Within LDA, the monoclinic InGaAl2Sb4(010) surface [Cm] (4.4 Å thick) is found to have a VBM depth below vacuum of 5.2 eV. V_La^{0} in tetragonal LaB5C [P4mm] (relative to the pure elements, supercell of 56 atoms) was studied in PBE, where its formation energy E_f equals 1.7 eV. Within r2SCAN+rVV10, Sn_In in CuAu-type CuInSe2 (1 out of 8) (remark: doubtful: it includes the strain energy of another functional's geometry) is found to have a substitution energy E_sub of 1.4 eV. The (10-10) surface of CsCdBr3 [P63/mmc] (13.7 Å film) was studied in revPBE (remark: doubtful: it includes the strain energy of another functional's geometry), where its surface formation energy equals 0.1 J/m². Within PBE, the tetragonal Fe2Ni(110) surface [I4/mmm] (7.0 Å thick) is found to have a magnetic moment of 2.0 Bohr magnetons per atom. N substituting for O (site 1 of 2) in Mg2ZnO3 [Immm] (1 in 15) was studied in PBEsol+D3(BJ), where its theoretical maximum bandgap in the neighbourhood of the Fermi energy equals 2.439 eV and its theoretical HOMO-LUMO gap equals 0.000 eV. Within PBEsol, the tetragonal Nb4N3(100) surface (6.5 Å thick) is found to have an average nearest-neighbor distance ⟨dNN⟩ of 2.097 Å, a film thickness (nucleus to nucleus) of 4.608 Å and a shortest interatomic distance d_min of 2.037 Å. Within PBE, the trigonal ordered In0.5Ga0.5N(11-20) surface [P3m1] (10.1 Å thick) is found to have a VBM depth below vacuum of 5.4 eV. Within PBEsol, the cubic VNiSi(110) surface [F-43m] (9.6 Å thick) is found to have an average nearest-neighbor distance ⟨dNN⟩ of 2.299 Å, a film thickness (nucleus to nucleus) of 7.806 Å and a shortest interatomic distance d_min of 2.253 Å. In experiments on TiO2 (P42/mnm), the ionisation energy is 7.36 eV (single crystal, (001) face, photoelectron spectroscopy). Within PBE, a (001) slab of TiO2(B) (19.0 Å thick) (remark: doubtful: the k-points may have missed a band edge, or a crossing of bands) is found to have a VBM depth below vacuum of 7.0 eV. the tetragonal ordered CoGa0.5Al0.5(110) surface [P4/mmm] (6.0 Å thick) was studied in PBEsol, where its average DOS within approximately ±0.2 eV of the Fermi level equals 0.872 states/eV per atom. Within optB88-vdW, a freestanding sheet of monoclinic PtSSe [P21/m] (2 ML) is found to have a VBM depth below vacuum of 5.5 eV. Within rVV10, P_Te (site 2 of 4) in trigonal ordered W0.5Mo0.5Te2 [P-3m1] (x_P = 4.17%) is found to have an a-axis length of 3.591 Å, a unit-cell parameter c of 28.20 Å, a mean dopant–neighbour distance over the 3 closest atoms of 2.432 Å and a relative variation of the volume per atom of -1.381 %. Within r2SCAN, B_Be in hexagonal NaBeAs [P63/mmc] (1 out of 8) is found to have a substitution energy E_sub of 2.0 eV. Within r2SCAN, the (11-20) surface of V2CAs [P63/mmc] (4.6 Å film) is found to have an average DOS within approximately ±0.2 eV of the Fermi level of 0.855 states/eV per atom. Within LDA, W_S^{0} (next to 3 W) in a sheet of W2MoS6 (relative to the pure elements, supercell of 27 atoms) is found to have a formation energy E_f of 7.2 eV. cubic MoRu [Pm-3m] was studied in r2SCAN, where its average DOS within approximately ±0.4 eV of the Fermi level equals 1.251 states/eV per atom, its spin polarization around the Fermi energy equals 33.67 % and its highest spin moment of any atom equals 0.673 μ_B. Within PET-OMat-S (machine-learned potential), hexagonal ThAg2 [P6/mmm] is found to have a formation enthalpy of -0.2 eV atom⁻¹. As measured, bulk AlPO4 (phase not stated) has an optical gap of 8.1 eV. the cristobalite-type AlPO4(100) surface [I-4] (10.2 Å thick) was studied in PBE, where its theoretical VBM–CBM gap equals 3.8 eV. Se_i^{0} in tetragonal Cu2CdSiSe4 [I-4] (relative to the pure elements, supercell of 32 atoms) was studied in PBE, where its formation energy E_f equals 1.9 eV. Measurements on MgTe (F-43m) find a band gap of 3.5 eV (quoted in the Experimental column of Table 1). zinc-blende MgTe was studied in HSE06@PBE, where its theoretical VBM–CBM gap equals 3.1 eV. Experimentally, Pd (fcc, Fm-3m) has a mean surface energy of 2.1 J/m². Within PBE, the (001) surface of Pd [Fm-3m] (3.9 Å film) is found to have a surface formation energy of 1.6 J/m². Within PBE+D3(BJ), a sheet of NaLiNb2Br12 [Pc] (1 layer) is found to have an electron affinity (EA) of 5.2 eV. Within PBEsol, Cd_Hg^{0} in trigonal CdHgZn2S4 [P3m1] (relative to the pure elements, supercell of 32 atoms) is found to have a formation energy E_f of -0.9 eV.